First-principles data

Formula	Space group	Case	expt.	Functional	Remark	Result
zinc-blende beryllium sulphide	F$\bar{4}$3m, No. 216	Ge at the S position (Ge$_{\mathrm{S}}$), substituted fraction x = 1/27	undoped BeS (F-43m): band gap 5.5 eV	HSE06	-	calculated largest E$_g$ near the Fermi energy 1.311 eV; calculated HOMO-LUMO gap 0.000 eV; total magnetization of the cell 2 Bohr magnetons; largest local spin magnetic moment μ$_{spin}$ 0.477 Bohr magnetons
Ba$_3$Sr$_3$As$_4$P$_2$	P$\bar{6}$2m, No. 189	neutral Cu interstitial (Cu$_{\mathrm{i}}$), calculated in a cell of 36 atoms	-	HSE06	-	calculated largest E$_g$ near the Fermi energy 0.655 eV; calculated HOMO-LUMO gap 0.000 eV
CrSeI	P2$_1$/m, No. 11	Sb at the Se position (Sb$_{\mathrm{Se}}$), substituted fraction x = 1/8	-	DD-r2SCANH	doubtful	calculated largest E$_g$ near the Fermi energy 0.601 eV; calculated HOMO-LUMO gap 0.601 eV; total magnetization of the cell 23 Bohr magnetons; largest local spin magnetic moment μ$_{spin}$ 3.320 Bohr magnetons
Hg$_2$ZnS$_3$	C2, No. 5	-	-	rVV10	-	calculated largest E$_g$ near the Fermi energy 1.200 eV; calculated HOMO-LUMO gap 1.200 eV
K$_2$MnCl$_4$Br$_2$	I4/mmm, No. 139	Re at the Mn position (Re$_{\mathrm{Mn}}$), substituted fraction x = 1/4	-	GW (G0W0@r2SCAN)	doubtful	calculated largest E$_g$ near the Fermi energy 2.216 eV
rock-salt SrO	Fm-3m	-	band gap 5.8 eV	PBEsol+D3(BJ)	-	calculated largest E$_g$ near the Fermi energy 3.188 eV; calculated HOMO-LUMO gap 3.188 eV
ordered GaP$_{0.125}$As$_{0.875}$	I$\bar{4}$2m, No. 121	-	-	r2SCAN	-	calculated largest E$_g$ near the Fermi energy 1.117 eV; calculated HOMO-LUMO gap 1.117 eV
Ca$_6$TiO$_8$	Fm$\bar{3}$m, No. 225	neutral antisite Ti on the Ca sublattice (Ti$_{\mathrm{Ca}}$), calculated in a cell of 30 atoms	-	revPBE0	doubtful: the cells may be in different spin or electronic states, so their differences needn't come from the stated change	calculated largest E$_g$ near the Fermi energy 1.644 eV
cinnabar mercuric telluride	-	-	HgTe (F-43m): band gap 0 eV (a semimetal, at an unstated temperature)	LDA	-	calculated largest E$_g$ near the Fermi energy 0.298 eV; calculated HOMO-LUMO gap 0.298 eV
cubic double perovskite strontium aluminum tantalate	-	-	-	GW (G0W0@r2SCAN)	-	calculated largest E$_g$ near the Fermi energy 5.678 eV; calculated HOMO-LUMO gap 5.678 eV
Ba$_2$LaTaO$_6$	R$\bar{3}$, No. 148	In at the Ta position (In$_{\mathrm{Ta}}$), substituted fraction x = 1/4	-	PBEsol+U	-	calculated largest E$_g$ near the Fermi energy 3.489 eV; calculated HOMO-LUMO gap 0.000 eV
ordered PbS$_{0.125}$Se$_{0.875}$	Pmmm, No. 47	-	-	mTASK	-	calculated largest E$_g$ near the Fermi energy 1.479 eV; calculated HOMO-LUMO gap 1.479 eV